First-principles data

| compound | space group | case | functional | remark | result | lab value |
|---|---|---|---|---|---|---|
| Al3 As2 P1 | I-4m2 | - | PBEsol | - | bulk modulus B 77 GPa | - |
| Cl1 F3 Ge1 | Cmc2_1 | at 3 GPa | r2SCAN | - | conduction-band effective mass 0.60 m₀ | - |
| beta-SnSe | Cmcm | - | rVV10 | - | theoretical bandgap energy 0.38 eV | SnSe (orthorhombic, Pnma): band gap 0.9 eV |
| Co1 Cu3 | Cmcm | spins up-up-down-down | r2SCAN | - | theoretical bandgap energy 0.00 eV | - |
| In1 Ir2 Nb2 | P4/mbm | on the lattice of Nb2Co2In | PBEsol | - | DOS near EF (about ±0.2 eV) 0.565 states/eV per atom | - |
| Tl2CaMn2Te4 | C2/m | - | optB88-vdW | - | magnetization M 0.00 μB/atom | - |
| ordered RuAs1.5P0.5 | Pm | -1.2% biaxial strain in the (001) plane | HSE06 | - | longest As bond length in the first coordination shell 2.484 Å; ε⊥ (normal to the (001) plane) 0.458 % | - |
| Cd3 Cu2 In1 Mg2 | C222 | - | HSE06 | - | DOS near EF (about ±0.2 eV) 0.244 states/eV per atom | - |
| Gd3 O1 Zr1 | P-4m2 | - | r2SCAN | - | elastic stiffness constant C33 105.0 GPa; elastic stiffness constant C44 52.78 GPa; largest single-site spin moment (m_max) 7.152 μ_B; Voigt-Reuss-Hill Poisson ratio ν_VRH 0.254; polycrystalline longitudinal sound velocity 3.760 km/s; shear sound speed (polycrystalline) 2.160 km/s | - |
| Cd3 In1 Pd18 Ta2 | I4mm | - | r2SCAN | - | DOS near EF (about ±0.4 eV) 0.578 states/eV per atom | - |
| Ag2 Ca1 O4 Sr1 | C2/c | - | HSE06 | - | energy relative to the P-1 ordering 2.329 meV/atom | - |
| Fe3 Sn1 | Pm-3m | - | HSE06 | - | magnetization M 2.14 μB/atom | Fe3 Sn1 (P63/mmc): net moment 1.7 μB/atom (at 2 K, by SQUID magnetometry, on a single crystal) |
| tungsten diarsenide | C2/m | - | r2SCAN | - | avg. NN distance at the As site (12 neighbors) 2.916 Å | - |
| bcc iron | - | +3% biaxial strain in the (110) plane | LDA (VWN) | - | theoretical bandgap energy 0.00 eV | unstrained Fe (Im-3m): band gap 0 eV (a metal, no gap) |
| ordered TiSe1.5Te0.5 | P-6m2 | - | rev-vdW-DF2 | - | volume per atom 23.0 Å³/atom | - |
| fluorite-type platinum dialuminide | - | +2% uniaxial strain along [111], other dimensions held | WC | - | DOS near EF (about ±0.2 eV) 0.397 states/eV per atom; Fermi-surface average of vF 9.894 10⁵ m/s | - |
| Mn3HgS4 | Pmm2 | - | WC | not the ground state | DOS near EF (about ±0.2 eV) 0.086 states/eV per atom; spin polarization ratio near the Fermi energy -35.38 %; largest single-site spin moment (m_max) 4.260 μ_B | - |
| Ta4NbC5 | I4/m | - | SevenNet-l3i5 (machine-learned potential) | - | frequency of the lowest Γ-point optical mode (negative values denote imaginary frequencies) 91.24 cm⁻¹ | - |
| Cu8 Ir1 Ni2 Ru1 | I4/mmm | - | MACE-MPA-0 (machine-learned potential) | without LO-TO splitting | highest Γ-point phonon frequency 245 cm⁻¹ | - |
| Fe2 La1 O5 Sr1 | P4/mmm | - | PET-OMat-S (machine-learned potential) | without LO-TO splitting | highest Γ-point phonon frequency 504 cm⁻¹ | - |
| TbPtC2 | Amm2 | +2% uniaxial strain along [100] | PBEsol+U | - | magnetization M 1.53 μB/atom | - |
| I1 O6 Sr1 Tl1 | P312 | - | PBEsol | without LO-TO splitting | highest Γ-point phonon frequency 674 cm⁻¹ | - |
| Co1 Ni4 Pt3 | P4/mmm | - | SevenNet-l3i5 (machine-learned potential) | - | formation enthalpy -0.06 eV/atom | - |
| Au6 Ni1 Ta1 | P4/mmm | - | PBEsol | - | theoretical bandgap energy 0.00 eV | - |